| compound | space group | case | measured | functional | remark | result |
|---|---|---|---|---|---|---|
| BiSbSeTe2 | Cm | +3% biaxial strain in the (001) plane | - | HSE06@PBE | doubtful: the gap is so narrow that the bands may be crossed or inverted | calculated band gap E_g 0.09 eV |
| Cd₃SeTe₂ | Cm | [001] axis strained uniaxially by +1% | - | PBE0@PBE | - | calculated lowest direct bandgap 1.944 eV |
| DyLaRu₆C₄ | P6/mmm | (11-20) in-plane biaxial strain of +1.2% | - | DFT (PBE) | - | DOS within ~0.4 eV of E_F 0.724 states/eV per atom; spin polarization around the Fermi energy -40.66 %; largest on-site spin moment 4.703 Bohr magnetons; mean in-plane stress (negative in compression) 5.508 GPa |
| Mo₂S₃Te | P3m1 | - | - | PBE+D3(BJ) | - | a-axis length 3.230 Å; unit cell dimension c 12.46 Å; mass density 6.131 g/cm3; average nearest-neighbour interatomic distance 2.458 Å; minimum distance from S to its nearest neighbors 2.397 Å; longest S bond length in the first coordination shell 2.420 Å |
| NaKTaNbO₆ | R3 | - | - | DFT (PBE) | - | CBM effective mass 3.64 mₑ |
| FeB₂ (iron diboride) | Pnma | (010) in-plane biaxial strain of +1% | - | PET-OMat-S+D3(BJ) (machine-learned potential) | - | lowest zone-center optical phonon frequency (negative if imaginary) 219.9 1/cm |
| BiAsS4 | I41/a | - | - | SevenNet-l3i5 (machine-learned potential) | - | formation energy per atom -0.01 eV atom⁻¹ |
| W₃Mo₅ | C2 | (001) in-plane biaxial strain of +2.4%, no out-of-plane cell relaxation | - | DFT (r2SCAN) | - | calculated band gap E_g 0.00 eV |
| Se (selenium) | Pm-3m | (001) in-plane biaxial strain of +2.4% | unstrained Se (hexagonal-rhombohedral, gray, P3121): density 4.8 g/cm³ | DFT (PBEsol) | - | mass density 5.851 g/cm3; average nearest-neighbour interatomic distance 2.754 Å; minimum distance from Se to its nearest neighbors 2.754 Å; longest Se bond length in the first coordination shell 2.853 Å; lattice strain Δd/d_0 of the (001) planes -1.126 % |
| NbSi₇C₈ | P3m1 | (0001) in-plane biaxial strain of -1.5% | - | DFT (PBEsol) | doubtful: the average over energy may be far from the value at the Fermi level itself, and can even change the other way | DOS within ~0.4 eV of E_F 0.134 states/eV per atom |
| Al2AsP | P3m1 | - | - | DFT (PBEsol) | - | calculated band gap E_g 1.60 eV |
| cubic barium titanate | Pm-3m | - | BaTiO3 (phase not stated): electron mass 10 m_e (smallest effective mass, slightly oxygen-deficient) | GLLB-SC | - | CBM effective mass 0.80 mₑ |
| rhombohedral indium oxide | - | (0001) in-plane biaxial strain of -2.4% | - | PBE+D3 | doubtful | hole effective mass (harmonic mean over directions) 1.320 mₑ |
| InB₂N₂Sb | P3m1 | under 6 GPa pressure | - | r2SCAN+D3(BJ) | - | a-axis length 2.761 Å; unit cell dimension c 10.42 Å; mass density 6.907 g/cm3; average nearest-neighbour interatomic distance 1.858 Å; minimum distance from N to its nearest neighbors 1.607 Å; longest N bond length in the first coordination shell 1.652 Å |
| CdO (cadmium oxide) | P6₃/mmc | - | CdO (Fm-3m): volume 12.94 Å³/atom (diffraction) | optB88-vdW | - | volume 18.2 Å^3/atom |
| W₂Mo₂S₃Se₅ | Cm | (100) in-plane biaxial strain of +2%, no out-of-plane cell relaxation | - | r2SCAN+D3(BJ) | - | calculated band gap E_g 0.70 eV |